Calculated properties

Q: What does DFT-r2SCAN give for Mo₂Si [I4/mcm, no. 140]?
A: The reflectance at 450 nm is 50 %, the reflectance at 550 nm is 59 %, the reflectance at 633 nm is 58 % and the reflectance at 650 nm is 57 %.

Q: What does r2SCAN+rVV10 give for AmCs₂Cl₄ [I4/mmm, no. 139]?
A: The average partial charge on cesium by Bader partitioning is 0.88 e, the average partial charge on americium by Bader partitioning is 1.54 e and the average partial charge on chlorine by Bader partitioning is -0.82 e.

Task: estimate the r2SCAN+U result for CoNa₅O₄ [Pbca, no. 61].
Answer: cell volume per atom 13.5 Å³ per atom
Experiment gives it a volume of 14.00 Å³/atom (diffraction).

Task: estimate the DFT-r2SCAN result for PtPd₃Mo₂ [Pmm2, no. 25].
Answer: mean imaginary part of the interband dielectric function from 800 to 2500 nm 46

Q: What does DFT-r2SCAN give for Co₂La₂Si [C2/c, no. 15]?
A: The La 5d PDOS per atom integrated over occupied states is 2.4, the occupied La 5d band centre relative to EF is -2.17 eV, the La 4f PDOS per atom integrated over occupied states is 0.2, the occupied La 4f band centre relative to EF is -1.42 eV, the Co 3d PDOS per atom integrated over occupied states is 8.0 and the occupied Co 3d band centre relative to EF is -1.50 eV.

Q: What does r2SCAN shifted to the HSE06 gap give for Rb2KTlF4 [P2/m]?
A: The long-wavelength refractive index is 1.59, the high-frequency dielectric constant is 2.52, the index of refraction at 589 nm is 1.61, the Δn (long-wavelength limit) is 0.012, the birefringence (λ = 589 nm) is 0.016 and the νd is 36.

Q: What does r2SCAN+rVV10 give for Ni₂SrBa₃ [C2/m, no. 12]?
A: The mean Bader atomic volume of barium is 47.8 Å3, the mean Bader atomic volume of strontium is 44.5 Å3 and the mean Bader atomic volume of nickel is 29.6 Å3.

Task: estimate the DFT-r2SCAN result for SnNiLa₄ [P2₁/m, no. 11].
Answer: average partial charge on lanthanum by Bader partitioning 0.91 e, average partial charge on nickel by Bader partitioning -1.75 e and average partial charge on tin by Bader partitioning -1.87 e

Task: estimate the DFT-r2SCAN result for Y5AgZn2 [I4/mcm].
Answer: cell volume per atom 26.0 Å³ per atom

Q: What does r2SCAN+U give for Li2PuF6 [P-31m]?
A: The ΔEf is -3.58 eV/atom.

Task: estimate the r2SCAN+rVV10 result for Al₃GaSb₄ [P4̄3m, no. 215].
Answer: C11 87.3 GPa, C12 41.7 GPa and C44 41.7 GPa

Task: estimate the DFT-r2SCAN result for Zr4PdZn3 [P4/mmm].
Answer: ΔEf -0.38 eV/atom

Q: What does r2SCAN+rVV10 give for BiAu₂Sr₂ [P4/mbm, no. 127]?
A: The N(EF) with SOC is 0.38 per eV per atom.

Task: estimate the DFT-r2SCAN result for SrScCmO4 [Cmc21].
Answer: a-axis hole effective mass 6.1 mₑ and effective mass of holes in the c direction 11 mₑ

Task: estimate the r2SCAN+rVV10 result for C₁₀H₁₄CdN₈O₂ [P1̄, no. 2].
Answer: energy separation ΔE to the next valence band 0.04 eV

Q: What does r2SCAN+rVV10 give for PuSc₂Tl₃Se₆ [C2/m, no. 12]?
A: The ΔEf is -1.43 eV/atom.